Simulation summary

compound	symmetry	case	functional	remark	ionization potential (IP) [eV]	experiment
rock-salt PbTe	Fm-3m	(001) surface, 16.1 Å film	GGA-PBEsol	-	4.56	PbTe (Fm-3m): ionisation energy = 5 eV (sum of gap and electron affinity)
WZ gallium monoarsenide (112̄0) surface	-	8.1 Å thick film	GGA-PBE	-	5.20	GaAs (F-43m): ionisation energy = 5.56 eV
yttrium scandium indium nitride (Y₂ScInN₄)	Cm	(010) facet, 8.4 Å thick film	GGA-PBE	-	3.44	-
GaBAs₂ (112̄0) surface	R3m	3.7 Å thick film	GGA-PBEsol	-	5.52	-
2H-carborundum (112̄0) surface	-	10.8 Å thick hydrogen-passivated film	GGA-PBE	-	5.06	-
Ga₂AlNP₂ (100) surface	Imm2	7.3 Å thick film	revPBE	-	5.01	-
rutile TiO2	P42/mnm	(110) surface, 6.4 Å film	DFT-LDA	-	7.82	ionisation energy = 8.2 eV ((110) face)
AlGaPAs (010) surface	Pmc2₁	13.6 Å thick film	GGA-PBE	-	5.01	-
Ge₂Si₃ (001) surface	C2/m	10.6 Å thick hydrogen-passivated film	GGA-PBEsol	-	4.72	-
PbS	-	sheet	GGA-PBEsol	-	4.31	-
indium gallium selenide (In₃GaSe₄)	-	2D form	GGA-PBE	doubtful	5.88	-
Sb2S3	R-3m	sheet, 3 layers	HSEsol	-	5.84	-